Computed values

TiPtZn2 (Fm-3m)
functional: MACE-MPA-0 (machine-learned potential)
remark: without LO-TO splitting
highest-frequency Γ mode without LO–TO splitting: 216 cm-1

NbAsP (Cm)
functional: SevenNet-0 (machine-learned potential)
remark: without LO-TO splitting
highest-frequency Γ mode without LO–TO splitting: 364 cm-1

Ga2PSb (P-4m2), +1% biaxial strain parallel to (001)
functional: DFT-PBEsol
remark: without LO-TO splitting
highest-frequency Γ mode without LO–TO splitting: 317 cm-1

TaNb2WP4 (R3m)
functional: PET-OMAD-S (machine-learned potential)
remark: without LO-TO splitting
highest-frequency Γ mode without LO–TO splitting: 420 cm-1

Al3PAs2 (P3m1), -2.4% biaxial strain parallel to (0001)
functional: DFT-PBEsol
remark: without LO-TO splitting
highest-frequency Γ mode without LO–TO splitting: 437 cm-1

Cs2AgYBr6 (Fm-3m)
functional: DFT-PBEsol
remark: without LO-TO splitting
highest-frequency Γ mode without LO–TO splitting: 195 cm-1

ZrGeTe (P4/nmm), +2.4% uniaxial deformation along [001]
functional: DFT (LDA)
remark: without LO-TO splitting
highest-frequency Γ mode without LO–TO splitting: 237 cm-1

B2 MgAg (Pm-3m)
functional: WC
remark: without LO-TO splitting
highest-frequency Γ mode without LO–TO splitting: 207 cm-1

WMoS4, nanosheet, isotropic in-plane strain of +2.25%
functional: GFN1-xTB (tight binding)
remark: without LO-TO splitting
highest-frequency Γ mode without LO–TO splitting: 418 cm-1

magnesium antimonide (P-3m1), +0.5% biaxial strain parallel to (11-20)
functional: DFT-PBEsol
remark: without LO-TO splitting
highest-frequency Γ mode without LO–TO splitting: 244 cm-1

NbMo (Pm-3m)
functional: PET-OMat-S (machine-learned potential)
remark: without LO-TO splitting
highest-frequency Γ mode without LO–TO splitting: 249 cm-1

ZnCNi3 (Pm-3m), on the lattice of MgCNi3
functional: MACE-MPA-0 (machine-learned potential)
remark: without LO-TO splitting
highest-frequency Γ mode without LO–TO splitting: 470 cm-1

copper aluminum telluride (P3m1)
functional: DFT-PBEsol
remark: without LO-TO splitting
highest-frequency Γ mode without LO–TO splitting: 360 cm-1

zincblende cadmium telluride, -1% biaxial strain parallel to (110)
functional: Stillinger-Weber (force field)
remark: without LO-TO splitting
highest-frequency Γ mode without LO–TO splitting: 172 cm-1
experimental value: unstrained CdTe (F-43m): highest zone-centre phonon = 141 cm⁻¹ (Raman scattering)

DyTiSi (P4/nmm)
functional: MACE-MPA-0 (machine-learned potential)
remark: without LO-TO splitting
highest-frequency Γ mode without LO–TO splitting: 289 cm-1

AuCu2 (P-3m1), -3% uniaxial strain along [0001]
functional: DFT (LDA)
remark: without LO-TO splitting
highest-frequency Γ mode without LO–TO splitting: 266 cm-1

wurtzite ZnSe (P63mc)
functional: DFT-PBEsol
remark: without LO-TO splitting
highest-frequency Γ mode without LO–TO splitting: 214 cm-1
experimental value: ZnSe (zinc blende, F-43m): highest zone-centre phonon = 205 cm⁻¹ (powder, 300 K, Raman scattering)

InGa7Sb8 (P3m1)
functional: PET-MAD-S 1.6+D3(BJ) (machine-learned potential)
remark: without LO-TO splitting
highest-frequency Γ mode without LO–TO splitting: 228 cm-1

Cs2AgYCl6 (Fm-3m)
functional: DFT-PBE
remark: without LO-TO splitting
highest-frequency Γ mode without LO–TO splitting: 275 cm-1

cubic Laves phase NaAu2
functional: DFT-PBEsol
remark: without LO-TO splitting
highest-frequency Γ mode without LO–TO splitting: 208 cm-1

TiW (P2_1/m), ε_biax = +1.5% in the (001) plane, all other strains zero
functional: EAM (force field)
remark: without LO-TO splitting
highest-frequency Γ mode without LO–TO splitting: 290 cm-1

NbTiSiGe (Pmmm)
functional: DFT-PBEsol
remark: without LO-TO splitting
highest-frequency Γ mode without LO–TO splitting: 368 cm-1

LaY (P-6m2)
functional: DFT-PBE
remark: without LO-TO splitting
highest-frequency Γ mode without LO–TO splitting: 94 cm-1

SnSiGe2 (I-42d), [001] axis strained by +2%, remaining dimensions unchanged
functional: GFN1-xTB (tight binding)
remark: without LO-TO splitting
highest-frequency Γ mode without LO–TO splitting: 340 cm-1

Cd2SnSe2Te (I4/mmm)
functional: MACE-MPA-0 (machine-learned potential)
remark: without LO-TO splitting
highest-frequency Γ mode without LO–TO splitting: 147 cm-1

YTiO3 (Pm-3m)
functional: PET-OMat-S (machine-learned potential)
remark: without LO-TO splitting
highest-frequency Γ mode without LO–TO splitting: 676 cm-1
experimental value: YTiO3 (Pnma): highest zone-centre phonon = 650 cm⁻¹ (single crystal, 80 K, polarized Raman scattering)

Li2AgHF2 (P-3m1)
functional: SevenNet-l3i5 (machine-learned potential)
remark: without LO-TO splitting
highest-frequency Γ mode without LO–TO splitting: 1025 cm-1

L12 Au3Li
functional: PET-OMat-S (machine-learned potential)
remark: without LO-TO splitting
highest-frequency Γ mode without LO–TO splitting: 273 cm-1

In4As3P (P-43m), +2.4% biaxial strain in the (001) plane
functional: PBE+D3(BJ)
remark: doubtful: differences from other cells or methods may come from unequal k-meshes, smearings or other settings; without LO-TO splitting
highest-frequency Γ mode without LO–TO splitting: 287 cm-1

ZrHfN2 (P4/mmm), at the lattice parameters of ZrTiN2
functional: DFT-PBEsol
remark: without LO-TO splitting
highest-frequency Γ mode without LO–TO splitting: 604 cm-1

B1 strontia
functional: DFT-PBEsol
remark: without LO-TO splitting
highest-frequency Γ mode without LO–TO splitting: 205 cm-1
experimental value: highest zone-centre phonon = 227 cm⁻¹ (infrared dielectric response)

PbCdSeTe (R3m), +1.6% uniaxial strain along [0001], other dimensions held
functional: PET-OMat-S (machine-learned potential)
remark: without LO-TO splitting
highest-frequency Γ mode without LO–TO splitting: 125 cm-1